According to PBE, α-CsCl (+1.5% biaxial strain in the (001) plane, other dimensions held) has a mean electronic dielectric constant ε∞ of 2.690. Experimentally, unstrained CsCl (Pm-3m) has an electronic permittivity of 2.6 (square of refractive index).
According to r²SCAN, MoHfN2 in P-6m2, hexagonal has a near-Fermi-level density of states (DOS, window half-width ≈ 0.2 eV) of 0.563 states/eV per atom and an average band velocity magnitude at EF of 2.833 10⁵ m/s.
At the MACE-MPA-0+D3(BJ) (machine-learned potential) level, hexagonal WSi2 in P6222 (-4.5% biaxial strain in the (0001) plane) shows a min. optical phonon freq. at Γ (imag. as negative) of 129.5 1/cm.
According to SevenNet-0 (machine-learned potential), SnZrHfO6 in P3m1, trigonal has a min. optical phonon freq. at Γ (imag. as negative) of 85.86 1/cm.
At the PBEsol level, ordered GaAs0.25Sb0.75 in R3m, rhombohedral (+1.5% biaxial strain in the (0001) plane) shows an E(ε) − E(0) of 4.172 meV per atom and a mean in-plane normal stress in the tension-positive convention of 1.694 GPa.
According to r²SCAN, KScPBr in R3m has a heat of formation of -1.51 eV per atom.
At the PBEsol level, CuNiMn2Sb2 in R3m, rhombohedral (-1.6% uniaxial strain along [0001]) shows a V/N of 17.1 Å3/atom.
According to PBE, Ni2Zr9P4 in P4/mbm, tetragonal has a V/N of 17.9 Å3/atom. When Ni2Zr9P4 (P4/mbm) is measured, the volume is 17.74 Å³/atom (296 K, diffraction).